Simulation summary

When Ac₄N₂Se₃ [No. 12] is calculated with DFT-PBEsol, the calculated direct gap Eg,dir is 1.298 eV.
When Nb₃Sr₂KO₁₀ [No. 123] is calculated with AM05, the calculated direct gap Eg,dir is 1.896 eV.
We ran DFT-HSE06 on Ca₂Ge [No. 225] (+1.5% biaxial strain in the (001) plane, other dimensions held) and found that its calculated direct gap Eg,dir is 1.073 eV.
We ran DFT-HSE06 on TiCdCu₂S₄ [No. 121] and found that its calculated direct gap Eg,dir is 1.959 eV.
We ran B1WC on RbLi5Bi2 [P3m1] and found that its calculated direct gap Eg,dir is 0.525 eV.
When chalcopyrite SnZnN₂ [No. 122] (+1% biaxial strain in the (001) plane) is calculated with DFT-HSE06, the calculated direct gap Eg,dir is 1.179 eV, the E(ε) − E(0) is 1.439 meV per atom and the average in-plane stress (tensile positive) is 1.695 GPa.
We ran r2SCAN0 on Al3P2Sb [P3m1] (-2.4% uniaxial strain along [11-20]) and found that its calculated direct gap Eg,dir is 2.263 eV.
When Sr₂GeSe₄ [No. 11] is calculated with DFT-HSE06, the calculated direct gap Eg,dir is 2.365 eV. In the lab, Sr2GeSe4 (Ama2) shows a band gap of 2.0 eV (optical).